Sr2Sc2B4O11 [#2] by diffusion Monte Carlo on cohesion (with LDA's fixed nodes, against r2SCAN) → DMC correction to E_coh -0.01 eV/atom
TiMnAuP [P4/nmm] by r2SCAN+rVV10 (remark: the magnetic order is undecided) → magnetic moment per atom 0.0 μB per atom
GeTcO4 [#109] by HSE06 hybrid DFT → calculated smallest valence-to-conduction band separation at the same k-point 2.13 eV, ρ_calc 6.39 g/cm³, ΔE vs. competing phases 24 meV/atom
RuRhInSb4 [#7] by r2SCAN+rVV10 → average volume per atom 22 Å³ per atom
TaGaC [#129] by r2SCAN meta-GGA → average volume per atom 14 Å³ per atom
NiTh2SnF4 (10-17) surface [#160], nonmagnetic calculation by r2SCAN meta-GGA (remark: may be polar) → specific surface energy 0.9 J m⁻²
Rh3B2 [#12], nonmagnetic calculation by r2SCAN meta-GGA → E_f -0.3 eV/atom
MgTi5Cr6Ge6 [#38] by r2SCAN meta-GGA → magnetic moment per atom 0.7 μB per atom
ZnIn2SiN4 [P-42m] by r2SCAN meta-GGA → average volume per atom 13 Å³ per atom
NbAl2C3 [#164] by r2SCAN+rVV10 → E_f -0.2 eV/atom
Y4Ge [P21/c] by r2SCAN meta-GGA → average volume per atom 30 Å³ per atom
Nb5N2 [#166] by r2SCAN meta-GGA → E_f -0.7 eV/atom
Pd5Te4 [#5] by r2SCAN+rVV10 → calculated electronic band gap 0.0 eV
FeBe2 [#227] by r2SCAN meta-GGA → tensile strain at maximum stress 28 %, ideal strength in ⟨100⟩ tension 42.7 GPa
ScAl3C3 [#194] by r2SCAN meta-GGA → average volume per atom 12 Å³ per atom; vs lab value: volume 11.68 Å³/atom (diffraction)
antiperovskite Sc3AlN by the RPA on formation and cohesion (on r2SCAN's orbitals) → formation energy from exact exchange plus RPA correlation (EXX+RPA) -1.11 eV/atom, cohesive energy in the random-phase approximation 5.07 eV/atom
TiTaCr [#129] by r2SCAN meta-GGA → ρ_calc 9.75 g/cm³, ΔE vs. competing phases 136 meV/atom, cohesive energy 5.24 eV/atom, DOS(E_F) 0.89 per eV per atom
Bi2O(SO4) [#88] by r2SCAN+rVV10 → E_f -1.2 eV/atom
LiSnBr3 [#161] by HSE06 hybrid DFT → calculated smallest valence-to-conduction band separation at the same k-point 3.93 eV
Mn3Te2Cl4 [#58] by HSE06+D3 → maximum atomic magnetic moment μ_max 4.48 μB, magnetic polarization J 0.00 T, ferromagnetic stabilization energy relative to the lowest competing magnetic order -41 meV per magnetic atom
RbAgSnBi2 [P-3m1] by r2SCAN meta-GGA → ρ_calc 6.82 g/cm³, ΔE vs. competing phases 21 meV/atom, cohesive energy 2.48 eV/atom, DOS(E_F) 0.13 per eV per atom
Ca2Gd2O5 [#63] by r2SCAN meta-GGA → average volume per atom 14 Å³ per atom
Ba2V5SbAs4 [#87], double counting: fixed, bands: pbesol, kelvin: 600 by PBEsol+DMFT at 600 K with a fixed double counting → magnetic-ion contribution to the states at the poorer edge of the DMFT gap (0 if there is no gap or a wide band sets it) 0.00 %
AlVO4 [F-43m], (110) surface by r2SCAN meta-GGA → ionization energy 8.2 eV
Ti(CO3)2 [I-42d] by r2SCAN+rVV10 → E_f -1.9 eV/atom
LiCuO2 [#12] by r2SCAN+U+rVV10 → ρ_calc 4.68 g/cm³, ΔE vs. competing phases 21 meV/atom
La2AlWN5 [P1] by r2SCAN meta-GGA → ρ_calc 6.69 g/cm³, ΔE vs. competing phases 75 meV/atom, cohesive energy 6.20 eV/atom
Ta3SiBi2 [#64] by r2SCAN+rVV10 → average volume per atom 22 Å³ per atom
Fe2O(PO4) [Pnma] by r2SCAN+U → B_0 139 GPa
PtAlO2 [R-3m] by r2SCAN meta-GGA → ρ_calc 10.17 g/cm³, ΔE vs. competing phases -9 meV/atom, cohesive energy 5.94 eV/atom, DOS(E_F) 0.12 per eV per atom
Zr2GeO6 [P-1] by r2SCAN meta-GGA → average volume per atom 11 Å³ per atom
VMoC [#14] by r2SCAN meta-GGA → ρ_calc 7.60 g/cm³, ΔE vs. competing phases 48 meV/atom, cohesive energy 6.35 eV/atom, DOS(E_F) 0.49 per eV per atom